## CdHgZn2Se4 (space group P3m1), P = 4 GPa
HSE06 results
computed smallest direct gap: 1.206 eV

## Ba4Si2SeS7 (space group P1)
PET-OMat-S (machine-learned potential) results
volume: 29 Å³/atom

## CoPdNi4 (space group P3m1)
r2SCAN results
density of states within about 0.2 eV of the Fermi level: 1.134 states/eV per atom
spin polarisation near the Fermi level: -72.93 %
largest spin moment on one atom: 2.018 μB

## Zr2BS MAX phase
r2SCAN results
density: 5.654 g/cm³
mean distance to the nearest neighbour: 2.484 Å
lattice constant a: 3.521 Å
lattice constant c: 12.33 Å
mean distance from the B site to its 6 nearest neighbours: 2.410 Å
expt.: a = 3.5, c = 12.271 Å (293 K, powder XRD)